Calculated properties

Within PBEsol, monoclinic Cu2S3Si (-1.5% (001) biaxial strain) (remark: without LO-TO splitting) is found to have a highest optical phonon frequency at Γ of 554 cm⁻¹.
AgAlTa (space group #74) was studied in PBEsol (remark: without LO-TO splitting), where its highest optical phonon frequency at Γ equals 478 cm⁻¹.
O6SbYZn2 (space group #146) was studied in SevenNet-0 (machine-learned potential) (remark: without LO-TO splitting), where its highest optical phonon frequency at Γ equals 661 cm⁻¹.
CuAu-ordered copper indium sulfide (space group #115) was studied in r2SCAN (remark: without LO-TO splitting), where its highest optical phonon frequency at Γ equals 306 cm⁻¹. Experimentally, CuInS2 (I-42d) has a highest zone-centre phonon of 328 cm⁻¹ (infrared spectroscopy).
Be5STe4 (space group #160) (+1% (10-10) biaxial strain) was studied in SevenNet-l3i5 (machine-learned potential) (remark: without LO-TO splitting), where its highest optical phonon frequency at Γ equals 516 cm⁻¹.
Within PBEsol, PdTi (space group #51) (fixed TiAg cell) (remark: without LO-TO splitting) is found to have a highest optical phonon frequency at Γ of 203 cm⁻¹.
Cd5Se3Te2 (space group #160) was studied in Stillinger-Weber (force field) (remark: without LO-TO splitting), where its highest optical phonon frequency at Γ equals 247 cm⁻¹.
Within PBEsol, Pb2GeSn (space group P3m1) (remark: without LO-TO splitting) is found to have a highest optical phonon frequency at Γ of 173 cm⁻¹.
Within r2SCAN, AlNbO6Pb2 (space group #225) (remark: without LO-TO splitting) is found to have a highest optical phonon frequency at Γ of 814 cm⁻¹.
Within PET-OMat-S (machine-learned potential), IrMo2Ni (space group #123) (remark: without LO-TO splitting) is found to have a highest optical phonon frequency at Γ of 209 cm⁻¹.
MgSe6TeZn6 (space group #160) was studied in PBEsol (remark: without LO-TO splitting), where its highest optical phonon frequency at Γ equals 342 cm⁻¹.
Within optPBE-vdW, BaSrSTe (space group R3m) (remark: without LO-TO splitting) is found to have a highest optical phonon frequency at Γ of 178 cm⁻¹.
AsBIn4P4 (space group #119) (under an applied pressure of 1 GPa) was studied in PBEsol (remark: without LO-TO splitting), where its highest optical phonon frequency at Γ equals 505 cm⁻¹.
Within HSE06, NbRhCu4 (space group F-43m) (remark: without LO-TO splitting) is found to have a highest optical phonon frequency at Γ of 380 cm⁻¹.
Within rVV10, rhombohedral Sb2Te3 (space group R-3m) (remark: without LO-TO splitting) is found to have a highest optical phonon frequency at Γ of 155 cm⁻¹. In experiments on it, the highest zone-centre phonon is 165.3 cm⁻¹ (rhombohedral layered tetradymite type, single crystal, 300 K, Raman spectroscopy).
Be2CdSe4Zn (space group #82) was studied in HSE06 (remark: without LO-TO splitting), where its highest optical phonon frequency at Γ equals 509 cm⁻¹.
AgHg2InSe4 (space group #121) (-2% (001) biaxial strain) was studied in rev-vdW-DF2 (remark: without LO-TO splitting), where its highest optical phonon frequency at Γ equals 195 cm⁻¹.
Hg3PbS4 (space group #121) was studied in PBEsol (remark: without LO-TO splitting), where its highest optical phonon frequency at Γ equals 271 cm⁻¹.
InRh2Zn (space group #123) (-1% (110) biaxial strain) was studied in PET-OMat-S (machine-learned potential) (remark: without LO-TO splitting), where its highest optical phonon frequency at Γ equals 207 cm⁻¹.
Ag2GaScSe4 (space group #82) was studied in PET-MAD-S 1.6 (machine-learned potential) (remark: without LO-TO splitting), where its highest optical phonon frequency at Γ equals 268 cm⁻¹.
Within LDA, L12 AlPt3 (-1.6% (110) biaxial strain) (remark: without LO-TO splitting) is found to have a highest optical phonon frequency at Γ of 259 cm⁻¹.
Bi2HfMgO6 (space group #146) ([11-20]–[0001] shear strain: +4.5%) was studied in PBEsol (remark: without LO-TO splitting), where its highest optical phonon frequency at Γ equals 679 cm⁻¹.
α-tantalum hemicarbide (space group #164) ([11-20]–[1-100] shear strain: +1.2%) was studied in MACE-MPA-0 (machine-learned potential) (remark: without LO-TO splitting), where its highest optical phonon frequency at Γ equals 579 cm⁻¹.
Within r2SCAN, Sr3Ag2Cd2P4 (space group P-3m1) (remark: without LO-TO splitting) is found to have a highest optical phonon frequency at Γ of 261 cm⁻¹.